1. 1T-SnSe₂: HSE06@PBE calculated band gap 0.9 eV; vs experiment: band gap = 1.0 eV (n-type)
2. InGaP2 (P3m1), (11-20) surface, 8.0 Å film: PBE+D3 calculated band gap 1.7 eV; vs experiment: InGaP2 (phase not stated): band gap = 1.83 eV (p-type)
3. alpha-Sn(001) slab, H-terminated 10.0 Å slab: LDA calculated band gap 0.4 eV; vs experiment: bulk Sn (Fd-3m): band gap = 0 eV (at an unstated temperature)
4. 2H-AlP(101̄0) slab, 6.7-Å-thick slab: MS2 calculated band gap 2.2 eV; vs experiment: bulk AlP (F-43m): band gap = 2.5 eV (300 K)
5. Hg, (001) film, about 8 Å thick: r2SCAN calculated band gap 1.5 eV
6. MgSn₂O₃ (Cmme, orthorhombic), freestanding sheet, number of layers: 1: PBE+D3(BJ) calculated band gap 2.1 eV
7. Sb4Se3SI4 (Pm): r²SCAN+rVV10 calculated band gap 1.6 eV
8. BiSb₃Te₄Se₂, freestanding sheet: HSE06@PBE calculated band gap 1.3 eV
9. K₂CdSiSe₄ (I4̄, tetragonal): LDA calculated band gap 1.7 eV
10. ordered WS₀.₂₅Se₁.₇₅ (Cm, monoclinic), freestanding sheet, 2-layer: r²SCAN+D3(BJ) calculated band gap 1.4 eV
11. Hf₂Ni₂Al(100) slab (P4/mbm, tetragonal), 10.5-Å-thick slab: PBE calculated band gap 0.0 eV
12. SnO (Pmn21): PBE0@PBE calculated band gap 2.7 eV; vs experiment: SnO (P4/nmm): band gap = 0.7 eV (indirect, optical absorption)
13. FeSi-type CoSi(001) slab, 4.4-Å-thick slab: PW91 calculated band gap 0.0 eV
14. Hf2ZrSe6 (C2/m): HSE06 calculated band gap 0.8 eV
15. ordered In₀.₅Al₀.₅Sb(112̄0) slab (P3m1, trigonal), 8.9-Å-thick slab: HSE06@PBE calculated band gap 1.6 eV
16. Sc₂GaN₃(010) slab (Immm, orthorhombic), 6.7-Å-thick slab: PBEsol calculated band gap 0.9 eV
17. tetradymite-type Sb₂SeTe₂ (R3̄m, rhombohedral), freestanding sheet, 2-layer: HSE06 calculated band gap 0.6 eV; vs experiment: bulk Sb2SeTe2 (R-3m): band gap = 0.34 eV (296 K, optical transmission)
18. KLiBi₂O₆ (R32, rhombohedral): PBEsol+D3 calculated band gap 0.2 eV
19. W₄S₃O₅ (Cm, monoclinic), freestanding sheet, number of layers: 1: HSEsol calculated band gap 2.0 eV
20. AlCu (Pmmn), (001) surface, 10.3 Å film: PBE calculated band gap 0.0 eV; vs experiment: bulk AlCu (body-centered orthorhombic): band gap = 0 eV (metallic, no gap)
21. CdZn₃Se₂Te₂ (Cmm2, orthorhombic): PBE0@PBE calculated band gap 2.1 eV
22. Co, (001) film, about 10 Å thick: PBEsol calculated band gap 0.0 eV
23. Na₃In₂CoO₆ (C2/m, monoclinic): HSE06 calculated band gap 4.2 eV
24. Be₂GaTi₃(101̄0) slab (P3̄m1, trigonal), 7.3-Å-thick slab: PBEsol calculated band gap 0.0 eV